{"formula": "monoclinic Al2 La3 Sm1", "sg": "#11", "xc": "the Hubbard-I limit (on PBEsol, with multiplets scaled to measurement)", "energy of the unoccupied 4f level above the Fermi level [eV]": 0.61, "valency of the lanthanide ion within Hubbard-I": 3}
{"formula": "trigonal Ac1 Na1 Se2", "sg": "#164", "xc": "r2SCAN+rVV10", "total magnetic moment per atom [μ_B/atom]": 0.00}
{"formula": "hexagonal H1 O4 Tb3", "sg": "#187", "xc": "r2SCAN meta-GGA", "remark": "4f levels left out", "theoretical minimum direct band gap [eV]": 2.54}
{"formula": "TlGaO2", "sg": "R32", "xc": "DD-r2SCANH with spin-orbit coupling", "theoretical band gap [eV]": 3.88}
{"formula": "monoclinic Ir1 Na2 O6 Ru1", "sg": "#12", "xc": "r2SCAN+rVV10", "E_f [eV atom⁻¹]": -1.31}
{"formula": "Fe5Co7Si8", "sg": "P-1", "xc": "r2SCAN meta-GGA", "volume per atom [Å3/atom]": 10.6}
{"formula": "monoclinic rubidium strontium fluoride", "sg": "#11", "xc": "r2SCAN meta-GGA", "total magnetic moment per atom [μ_B/atom]": 0.00}
{"formula": "orthorhombic Cu1 S2 Y1", "sg": "#19", "xc": "r2SCAN+rVV10", "bulk elastic modulus [GPa]": 83}
{"formula": "hexagonal cupric chromate", "sg": "#181", "xc": "r2SCAN meta-GGA", "volume per atom [Å3/atom]": 13.4}
{"formula": "hexagonal Al1 B4 Ta1", "sg": "#191", "xc": "r2SCAN meta-GGA", "total magnetic moment per atom [μ_B/atom]": 0.00}
{"formula": "cubic Mg1 Os1 Sn1 Ti1", "sg": "#216", "xc": "r2SCAN meta-GGA", "total magnetic moment per atom [μ_B/atom]": 0.00}
{"formula": "orthorhombic Fe3 Ir2 Sb5 Ta5", "sg": "#44", "xc": "DFT (PBE)", "volume per atom [Å3/atom]": 18.7}
{"formula": "α-SnS", "sg": "Pnma", "xc": "rev-vdW-DF2", "volume per atom [Å3/atom]": 24.6, "experimental value": "volume = 24.19 Å³/atom (diffraction)"}
{"formula": "orthorhombic B4 Fe2 Nb3 Ta1", "sg": "#38", "xc": "r2SCAN meta-GGA", "volume per atom [Å3/atom]": 11.4}
{"formula": "monoclinic Br1 Cl2 H1 O2", "sg": "#4", "xc": "r2SCAN+D4", "E_f [eV atom⁻¹]": -0.10}
{"formula": "α-LiMgP", "xc": "r2SCAN meta-GGA", "calculated density [g/cm³]": 1.93, "signed distance to the hull of all other phases (positive above) [meV per atom]": -90, "cohesive energy E_c [eV atom⁻¹]": 3.13}
{"formula": "Mn2CrO4", "sg": "Fd-3m", "xc": "r2SCAN+U", "total magnetic moment per atom [μ_B/atom]": 0.29, "experimental value": "Mn2CrO4 (spinel): saturation moment per atom = 0.154 μB"}
{"formula": "monoclinic palladium(II) selenite", "sg": "#11", "xc": "DFT (PBE)", "volume per atom [Å3/atom]": 16.9, "experimental value": "volume = 15.14 Å³/atom (193 K, diffraction)"}
{"formula": "monoclinic Cr5 Cu2 Se8", "sg": "#6", "xc": "r2SCAN+rVV10", "E_f [eV atom⁻¹]": -0.68}
{"formula": "NaAlI4", "sg": "Pnma", "xc": "r2SCAN+rVV10", "E_f [eV atom⁻¹]": -1.01}
{"formula": "wadsleyite-type manganese(II) orthogermanate", "xc": "r2SCAN+U", "volume per atom [Å3/atom]": 11.4}
{"formula": "tetragonal Cs1 Mn1 Sb2", "sg": "#139", "xc": "r2SCAN meta-GGA", "total magnetic moment per atom [μ_B/atom]": 0.00}
{"formula": "LaGaN2", "sg": "I-42d", "xc": "HSE06 hybrid DFT", "theoretical band gap [eV]": 2.97}
{"formula": "monoclinic Lu1 O3 Y1", "sg": "#8", "case": "compare: mixture", "xc": "PBE against the same mixture", "ΔE_PBE vs. competing-phase mixture [meV per atom]": 46}